Calculated properties

formula, space group, case, theory, remark, result, measured
Pb2GeSi5, Cmm2, +1.6% uniaxial strain along [001], SCAN, doubtful, density of electronic states g(E) within roughly 0.2 eV on either side of the Fermi level 0.064 states/eV per atom, -
GaS (gallium monosulfide), "F4̄3m, no. 216", -, DFT (LDA), -, formation enthalpy -0.3 eV/atom, "GaS (P63/mmc): formation enthalpy = -210 kJ/mol (298 K, thermochemical tables)"
HfS₂ (hafnium(IV) sulfide), "Fm3̄m, no. 225", -, optB88-vdW, -, V/N 20 Å³ per atom, -
SnGeS₂, -, "2D form, on the lattice of SnGeSe2", HSEsol, -, calculated minimum direct band gap 2.441 eV, -
HfZrN₂, "Fdd2, no. 43", -, DFT (PBEsol), -, formation enthalpy -1.9 eV/atom, -
Ga3AlBi4, R3m, on the lattice of Ga3AlSb4, DFT (PBE), doubtful, density of electronic states g(E) within roughly 0.2 eV on either side of the Fermi level 0.042 states/eV per atom, -
In2PAs, Pm, -, DFT (r2SCAN), without LO-TO splitting, highest phonon wavenumber at q = 0 (without LO–TO splitting) 323 cm⁻¹, -
NiZnGe2, P-3m1, on the lattice of NiZnSn2, DFT (PBEsol), -, mean nearest-neighbour distance 2.516 angstrom; ⟨d⟩ from the Ge site to its 6 NNs 2.731 angstrom, -
GeSi₅N₈, "R3̄m, no. 166", -3% biaxial strain in the (0001) plane, DFT (PBEsol), -, V/N 8 Å³ per atom, -
C (carbon), -, "2D form, -1.6% biaxial strain in its plane", AM05, -, vacuum work function 4.3 eV, -
matlockite-type BaFI, P4/nmm, "+1.6% uniaxial strain along [100], other dimensions held", DFT (PBEsol), without LO-TO splitting, highest phonon wavenumber at q = 0 (without LO–TO splitting) 240 cm⁻¹, -
IrPt, "P3̄m1, no. 164", -, DFT (PBEsol), -, lattice constant a 2.729 angstrom; cell parameter along the c axis 18.15 angstrom; mass density 21.98 g/cm3; mean nearest-neighbour distance 2.704 angstrom, -